With EAM (force field), we obtain for orthorhombic Fe<sub>2</sub>CoPt (space group #38) an average volume per atom of 11.9 Å³/atom. Calculations on TiMoN2 (space group P63/mmc) (at 16 GPa) with SevenNet-l3i5 (machine-learned potential) yield an average volume per atom of 9.5 Å³/atom. With DFT (PBEsol), we obtain for rhombohedral V<sub>2</sub>Nb<sub>3</sub>Ta<sub>2</sub>C<sub>7</sub> (space group #160) (-1% uniaxial strain along [0001]) an average volume per atom of 10.3 Å³/atom. With PET-OMAD-S (machine-learned potential), we obtain for cubic Pt<sub>3</sub>Ga<sub>7</sub> (space group #229) an average volume per atom of 16.8 Å³/atom. With DFT (r2SCAN), we obtain for tetragonal BaMnSb<sub>2</sub> (space group #139) (+1.5% uniaxial strain along [110]) an average volume per atom of 31.2 Å³/atom. Experimentally, unstrained BaMnSb2 (I4/mmm) has a volume of 31.22 Å³/atom (diffraction). With MACE-MPA-0 (machine-learned potential), we obtain for tetragonal NbRu (space group #123) an average volume per atom of 16.0 Å³/atom. In experiments on NbRu (P4/mmm), the volume is 15.88 Å³/atom (diffraction). Calculations on CdSnGe2O7 (space group C2) with DFT (PBEsol) yield an average volume per atom of 13.0 Å³/atom. Calculations on rhombohedral strontium nitride iodide (space group #166) with PBE+D3(BJ) yield an average volume per atom of 26.6 Å³/atom. Experiment gives Sr2NI (R-3m) a volume of 26.69 Å³/atom (150 K, diffraction). With GFN1-xTB (tight binding), we obtain for Ga2AlP2As (space group P3m1) an average volume per atom of 22.4 Å³/atom. Calculations on Ba3Sn2TiO9 (space group P4/mmm) (-0.8% biaxial strain in the (100) plane) with PET-MAD-S 1.6+D3(BJ) (machine-learned potential) yield an average volume per atom of 13.4 Å³/atom. Calculations on Al2Cu (space group Immm) with EAM (force field) yield an average volume per atom of 15.3 Å³/atom. In experiments on Al2Cu (I4/mcm), the volume is 14.96 Å³/atom (diffraction). With DFT (PBE), we obtain for rock-salt potassium chloride an average volume per atom of 32.5 Å³/atom. Experiment gives it a volume of 31.15 Å³/atom (diffraction). Calculations on B2 nickel monoaluminide with DFT (PBEsol) yield an average volume per atom of 11.7 Å³/atom. As measured, it has a volume of 11.96 Å³/atom (diffraction). Calculations on murashkoite (iron monophosphide) with SevenNet-0 (machine-learned potential) (remark: doubtful: it relaxed to a cell whose proportions differ from the given one's by over 8%) yield an average volume per atom of 11.4 Å³/atom. Measurements on it find a volume of 11.80 Å³/atom (diffraction). With DFT (PBE), we obtain for rhombohedral Mo<sub>3</sub>Cr<sub>3</sub>Si<sub>2</sub> (space group #155) an average volume per atom of 13.2 Å³/atom. With TPSS, we obtain for monoclinic SnGe<sub>2</sub>O<sub>6</sub> (space group #5) (+2.4% biaxial strain in the (001) plane) an average volume per atom of 16.3 Å³/atom.